DFT results

HoCuPb [P63mc, #186]
functional: r²SCAN
imaginary part of the interband dielectric function at 3 eV: 13
imaginary part of the interband dielectric function at 5 eV: 9.6

Gd2Cu2In [P4/mbm, #127]
functional: r²SCAN
on-site magnetic moment m_Gd: 7.17 Bohr magnetons
measured: ordered moment 7 μB (for Gd, 2 K, saturation magnetisation per Gd)

Ti2PtCu3 [Fddd, #70]
functional: r²SCAN
N(EF) including spin-orbit coupling: 0.44 per eV per atom
spin-orbit-corrected cohesive energy E_coh: 4.70 eV per atom

PtAu2Ga2Sn2 [C2/m]
functional: r²SCAN
average partial charge on platinum by Bader partitioning: -1.07 e
average partial charge on gold by Bader partitioning: -0.72 e
average partial charge on gallium by Bader partitioning: 0.48 e
average partial charge on tin by Bader partitioning: 0.78 e